Computed values

InAl3N2P2 [P3m1] by r²SCAN → calculated Eg 0.0 eV
CuF3 [#182], -3% (10-10) biaxial strain, out-of-plane dimension fixed by GGA-PBEsol → calculated Eg 0.0 eV
B2PBi [#160], with the lattice vectors of B2PSb by HSE → calculated Eg 0.4 eV
Fe3RuSi4 [#229] by GGA-PBEsol → calculated Eg 0.0 eV
Sc2Ru2Al [#71], +1.6% (001) biaxial strain, out-of-plane dimension fixed by GGA-PBEsol → calculated Eg 0.0 eV
Ba2MgAu [#156] by GGA-PBEsol → calculated Eg 0.0 eV
V [#223] by LDA (VWN) → calculated Eg 0.0 eV; vs observed: V (phase not stated): band gap = 0 eV (metallic, no gap)
ZnPb2SnTe4 [P2/m] by HSE → calculated Eg 0.0 eV
Mo2Co3Ni [#187] by HSE12 → calculated Eg 0.0 eV
MgPb3SnS5 [#160], -3.6% axial strain along [0001] at fixed cross-section by HSE → calculated Eg 0.5 eV
ordered CGe0.5Si0.5 [#156] by GGA-PBEsol → calculated Eg 0.0 eV
AuGaSnS4 [#82] by HSE → calculated Eg 1.9 eV
BN [#187], under 4.5 GPa pressure by HSE12 → calculated Eg 6.0 eV; vs observed: BN (P-6m2) at ambient pressure: optical gap = 6.04 eV (deep-UV cryogenic micro-photoluminescence of the exciton)
CaYIrRh3 [#160] by HSEsol → calculated Eg 0.0 eV
Ta3In [#123], uniaxial [001] strain of +2.4% by r²SCAN → calculated Eg 0.0 eV
CuAu-ordered GaAlAs2 [P-4m2], -0.75% biaxial strain in the (100) plane by optPBE-vdW → calculated Eg 0.8 eV